Calculated properties

In the lab, unstrained GaN (wurtzite, P63mc) shows a band gap of 3.51 eV (2 K). According to HSE06@PBE, gallium(III) nitride (GaN) (+3% biaxial strain in the (0001) plane) has a computed Eg^dir of 2.477 eV.

According to HSE06, tetragonal Ba2HfPbO6 [#123] (+2.4% uniaxial strain along [001], other dimensions held) has a computed Eg^dir of 1.616 eV.